First-principles data

compound	symmetry	case	method	remark	result	experiment
KPS2	#62	-	HSE06+D3	-	formation energy per atom -0.8 eV per atom	-
CuPaCl6	#148	-	DFT (PBEsol)	-	volume per atom 25 Å^3/atom	-
Cs2ThI6	#225	element: Cs	r2SCAN+rVV10	-	lowest phonon frequency among zone-center optical and cell-doubling modes (dispersion-corrected r2SCAN) -12 cm^-1	-
HfAuGa	P63mc	-	r2SCAN meta-GGA	-	formation energy per atom -0.6 eV per atom	-
AgCdAl8	#160	-	DFT (PBEsol)	-	volume per atom 17 Å^3/atom	-
BiO	R-3m	wavelength: 633, thickness: 10	r2SCAN, from the optical spectrum	-	plasma frequency of the conduction electrons 5.38 eV	-
NaPdH3	#221	-	phonons alone in PBEsol, at 300 K	-	electron mean free path at 300 K 59.2 nm	-
InMoO4	#12	-	r2SCAN+rVV10	-	net spin moment 0.0 μ_B/atom	-
lead(II) tellurite	#14	-	r2SCAN+rVV10	without LO-TO splitting	maximum zone-center phonon frequency (no LO-TO splitting) 745 cm^-1	-
Ti5C3N2	R-3m	-	r2SCAN meta-GGA	-	net spin moment 0.0 μ_B/atom	-
LiV2TcO9	#85	-	r2SCAN meta-GGA	-	calculated smallest direct gap 1.35 eV	-
Na5MgSnSb	#187	-	r2SCAN+rVV10 with independent particles and r2SCAN+rVV10's gap, at long wavelengths	-	IPA birefringence Δn(0) in the static limit 0.560; long-wavelength refractive index (IPA) 3.44	-
CaIr2P2	I4/mmm	-	r2SCAN meta-GGA	-	volume per atom 16 Å^3/atom	CaIr2P2 (P3221): volume 17.74 Å³/atom (diffraction)
Ta2V3Ga	#166	-	r2SCAN meta-GGA	-	D_calc 10.84 g/cc; energy relative to competing phases 35 meV per atom; cohesive energy E_c 5.65 eV per atom; D(E_F) 0.99 per eV per atom	-
LaBr	P-6m2	-	r2SCAN+rVV10	-	net spin moment 0.0 μ_B/atom	-
tetragonal zircon bismuth orthovanadate	-	gap: own, wavelength: 589, thickness: 500	r2SCAN with independent particles and r2SCAN's gap	-	polarization anisotropy of the absorption onset 0.14 eV; linear absorption coefficient at a wavelength of 589 nm 0.00 per μm; maximum theoretical power conversion efficiency (PCE) of a solar absorber layer 500 nm thick 6.1 %; ε_∞ (IPA) 5.80; reciprocal dispersive power 9.0	-
rock salt thorium(IV) carbide	#225	-	r2SCAN meta-GGA	-	D_calc 10.51 g/cc; energy relative to competing phases -2 meV per atom; cohesive energy E_c 7.19 eV per atom; D(E_F) 0.40 per eV per atom	density 10.6 g/cm³ (cubic, 298 K), cohesive energy 7.35 eV per atom (cubic, atomization energy from thermochemical data at 298 K)
cesium uranyl tetrachloride	#12	-	r2SCAN meta-GGA	-	net spin moment 0.0 μ_B/atom	-
CsRb2LuF6	P21/c	-	r2SCAN meta-GGA	-	high-frequency dielectric constant ε_∞ 2.05; lowest Γ-point optical vibrational wavenumber 22 cm^-1; top of the phonon spectrum at Γ with the LO–TO correction applied 472 cm^-1	-
SnB2O3F2	#157	-	r2SCAN meta-GGA	-	D_calc 4.46 g/cc; energy relative to competing phases -23 meV per atom; cohesive energy E_c 5.76 eV per atom	-
trisodium orthonitrate	#8	-	r2SCAN meta-GGA	-	static dielectric constant 9	-
NbBeB	I41md	-	r2SCAN meta-GGA	-	D_calc 6.21 g/cc; energy relative to competing phases -75 meV per atom; cohesive energy E_c 6.19 eV per atom; D(E_F) 0.06 per eV per atom	-
KNa2BO3	Pmmn	-	HSE06 hybrid DFT	-	calculated bandgap energy 4.7 eV	-
Li2NiP2	#63	-	r2SCAN+rVV10	without LO-TO splitting	maximum zone-center phonon frequency (no LO-TO splitting) 531 cm^-1	-
Rb4OF2	#139	-	r2SCAN meta-GGA	-	volume per atom 23 Å^3/atom	-
SrCa3Pd	R3m	-	r2SCAN meta-GGA	-	D_calc 2.67 g/cc; cohesive energy E_c 2.67 eV per atom	-
BaCu2S2	#164	-	r2SCAN+rVV10	without LO-TO splitting	maximum zone-center phonon frequency (no LO-TO splitting) 310 cm^-1	-
K3TaO4	#31	-	r2SCAN, of the electrons alone, at long wavelengths	-	refractive index 1.541; Δn 0.014	-
RbSrAu2Sb2	P-6m2	-	r2SCAN+rVV10	-	formation energy per atom -0.7 eV per atom	-
CoSi3P4	I-42m	-	a learned potential, quasi-harmonic to first order, on a structure that the potential relaxed and DFT didn't	-	α_L (directional avg., 300 K, ML potential) 4.2 ppm/K; mean linear thermal expansion coefficient from 300 to 1000 K predicted by a machine-learning potential 5.4 ppm/K; Grüneisen parameter γ at 300 K (MLIP) 0.71; constant-volume temperature derivative of pressure at 300 K from a machine-learned force field 1.39 MPa/K; lattice thermal expansion coefficient (1/a)(da/dT) at 300 K with an ML potential 6.9 ppm/K; α_b (300 K, MLIP) 6.9 ppm/K	-
RbPb(CO3)Cl	#187	-	r2SCAN meta-GGA	-	volume per atom 20 Å^3/atom	-
SrH2	P4/nmm	temperature: 300, doping: 20	r2SCAN's bands with HSE06's correction to the gap (with spin-orbit coupling)	-	calculated band gap with SOC (negative for band overlap) 4.03 eV	-